DFT results

Compound  Space group  Functional  Bulk modulus [GPa]  expt.
TiNiAl  Cmcm  r2SCAN meta-GGA  149  -
RbC9  C2/m, No. 12  r2SCAN meta-GGA  103  -
Ba3Cd2As2F4  I4/mmm, No. 139  r2SCAN+rVV10  55  -
TaW3  Immm, No. 71  r2SCAN meta-GGA  290  -
TlCuTiTe3  P21/m  r2SCAN meta-GGA  32  -
HfW2GaC2  P6_3/mmc, No. 194  r2SCAN meta-GGA  250  -
Fe8Co5B2  I41/amd  r2SCAN meta-GGA  203  -
TiRh4Al  I4/mmm, No. 139  r2SCAN meta-GGA  237  -
Ta3W  Immm  r2SCAN meta-GGA  226  -
VW  Pm-3m, No. 221  r2SCAN meta-GGA  259  -
Sc6CN2  P-31m, No. 162  r2SCAN meta-GGA  97  -
ordered W0.25Mo0.75Si2  P4/mmm, No. 123  r2SCAN meta-GGA  223  -
zinc-blende cobalt mononitride  -  r2SCAN meta-GGA  198  -
Ta5CoSi2  I4/mcm, No. 140  r2SCAN meta-GGA  214  -
CrB  Cmcm  r2SCAN meta-GGA  284  bulk modulus = 269 GPa (powder, X-ray diffraction under hydrostatic compression)
Ti3In  Pm-3m  r2SCAN meta-GGA  102  -
mu-Ta6Ni7  -  r2SCAN meta-GGA  229  -
Sc5Cu2Bi  P4/mmm, No. 123  r2SCAN meta-GGA  71  -
LaBN2  P-1, No. 2  r2SCAN meta-GGA  128  -
Na3CuTa2Sb2O12  P4_2/n, No. 86  r2SCAN meta-GGA  168  -
Th3GeO4  P4/mmm  DFT (PBEsol)  135  -
HfZr4Ta2Nb3Al30  I4mm  DFT (PBEsol)  121  -
Ti3VC4  R-3m, No. 166  r2SCAN meta-GGA  278  -
ScCuSn  P63mc  r2SCAN+rVV10  96  -